When Sc5RuPd4 (P4/mmm, tetragonal) is calculated with HSE06, the calculated band gap is 0.00 eV. When BaSb2AlGaO7 (R3, rhombohedral) is calculated with PBEsol, the calculated band gap is 3.21 eV. When Nb2VMo (F-43m, cubic) is calculated with r2SCAN, the calculated band gap is 0.00 eV. In experiments on La2S3 (phase not stated), the band gap is 2.7 eV. When lanthanum sulfide (R-3c, rhombohedral) is calculated with OFR2, the calculated band gap is 2.76 eV. We ran HSE06 on IrCo2Al4 (R-3m, rhombohedral) and found that its calculated band gap is 0.00 eV. We ran HISS on a (101)-oriented surface of Tl2PtCl4Br2 (I4/mmm, tetragonal) (11.4-Å-thick slab) and found that its calculated band gap is 3.18 eV. We ran HSE06 on Cd3Zn2Se3S2 (Cm) and found that its calculated band gap is 1.81 eV. Experiment gives SnO2 (P42/mnm) a band gap of 3.6 eV (300 K, optical). We ran HSE06 on tin dioxide (Pnma, orthorhombic) and found that its calculated band gap is 3.27 eV. We ran PBEsol on a (100)-oriented surface of CsVSe2 (C2/c, monoclinic) (10.5-Å-thick slab) and found that its calculated band gap is 0.00 eV. When the (101) surface of Sc5Ru4Pt (P4/mmm) (9.4 Å film) is calculated with HSE06, the calculated band gap is 0.00 eV. We ran GW (G0W0@PBEsol) on a freestanding sheet of Bi2STeI2 (Pm, monoclinic) (layer count 3) and found that its calculated band gap is 1.49 eV. When a (010)-oriented surface of InGaNAs (Cm, monoclinic) (3.7-Å-thick slab) is calculated with HSE12s, the calculated band gap is 2.30 eV.